Ca2PtPd3Ga4 [C222, #21], silicon substituting for gallium (site 2 of 3), 1 in every 12 substituted
functional: optB88-vdW
remark: doubtful: it includes the strain energy of another functional's geometry
energy of substitution: 0.3 eV

LiC2HO2 [P-1, #2]
functional: PBEsol
volume: 10 A^3/atom
lab value: volume 9.79 Å³/atom (120 K, diffraction)

SrCa3Pd2Ni2As8 [Cm]
functional: PBEsol
volume: 20 A^3/atom

La6In2Al [P-62m], (10-10) surface, 21.9 Å film
functional: LDA
remark: doubtful: it includes the strain energy of another functional's geometry
surface formation energy: 1.0 J m-2

Mo2SSeTe2, neutral selenium monovacancy in a sheet, 36-site supercell
functional: LDA
remark: doubtful
ionization potential: 5.3 eV

Ta2Mo2C3 [P-1, #2], neutral molybdenum monovacancy, 28 atoms per supercell, pure elements as reference
functional: HSE06
remark: doubtful: it includes the strain energy of another functional's geometry
formation energy: 2.9 eV

Sc4Hf3ZrN8 [R-3m, #166], neutral scandium monovacancy (site 2 of 2), 32-site supercell
functional: PBEsol
density of states within about 0.4 eV of the Fermi energy: 0.186 states/eV per atom

MgCu2O3 [Pmmn, #59], sodium substituting for magnesium, 1 in every 8 substituted
functional: r2SCAN
a-axis length: 4.005 angstrom
length of lattice vector b: 9.364 angstrom
unit-cell parameter c: 3.219 angstrom
average of the 6 shortest interatomic distances from the doping site: 2.285 angstrom
relative change in mean atomic volume: 1.011 %

In3Se2S2 [C2/m], (110) surface, 14.8 Å film
functional: HSE06
ionization potential: 5.7 eV

V3Ag2 [I4/mmm]
functional: r2SCAN
a-axis length: 3.022 angstrom
unit-cell parameter c: 16.31 angstrom

Ag2ClBr [Fmm2], (010) surface, 11.8 Å film
functional: HSEsol
theoretical energy gap: 3.0 eV

FeCo2Pt [I-4m2, #119], (100)-oriented surface, 3.6 Å slab
functional: BEEF-vdW
density of states within about 0.2 eV of the Fermi energy: 1.274 states/eV per atom
spin polarization around the Fermi energy: -71.42 %
largest local magnetic moment (spin contribution): 3.032 Bohr magnetons

HfPt2S6 [R-3, #148], atomically thin sheet, layer number N = 1
functional: r2SCAN+D3(BJ)-ATM
cleaving energy: 0.3 J m-2

NiSn2 [Fm-3m], neutral H interstitial, 24-atom cell
functional: rev-vdW-DF2
density of states within about 0.4 eV of the Fermi energy: 0.385 states/eV per atom

BaIr2GaSn [P4/nmm, #129]
functional: WC
density of states within about 0.2 eV of the Fermi energy: 0.432 states/eV per atom

TiRhCu [I4mm, #107], (110)-oriented surface, 8.9 Å slab
functional: PBEsol
theoretical energy gap: 0.0 eV

Ag7HgAl4 [C2/m, #12], pair in the far arrangement
functional: HSE06
remark: doubtful: it includes the strain energy of another functional's geometry
energy of the pair relative to the two isolated defects: 0.068 eV

BaAu2Sn2 [P4/nmm], (100) surface, 7.1 Å film
functional: LDA
theoretical energy gap: 0.0 eV

MgZnO2 [P-421m], neutral Zn vacancy (site 1 of 2), 32-atom cell
functional: LDA
net spin magnetisation per cell: 2 Bohr magnetons
largest local magnetic moment (spin contribution): 0.502 Bohr magnetons

Ta4W3Mo4 [C2/m, #12], (110)-oriented surface, 4.4 Å slab
functional: HSE06
theoretical energy gap: 0.0 eV

ZrPt2Se5Te [Cm, #8], atomically thin sheet, 2-layer stack
functional: r2SCAN+rVV10
remark: doubtful
EA: 4.5 eV

In5GaP5As [Cm, #8], zinc substituting for indium (site 1 of 5), 1 in every 15 substituted
functional: HSE06
theoretical width of the largest electronic gap close to E_F: 1.218 eV
theoretical energy separation between the highest filled and lowest empty states: 0.000 eV

Mg5PdCu4 [P4/mmm, #123], (110)-oriented surface, 8.8 Å slab
functional: r2SCAN
average nearest-neighbor distance: 2.624 angstrom
separation of the film's two opposite outermost atomic planes: 7.374 angstrom
closest atom–atom distance: 2.570 angstrom

TaPd2 [Immm, #71]
functional: TM
density of states within about 0.4 eV of the Fermi energy: 0.592 states/eV per atom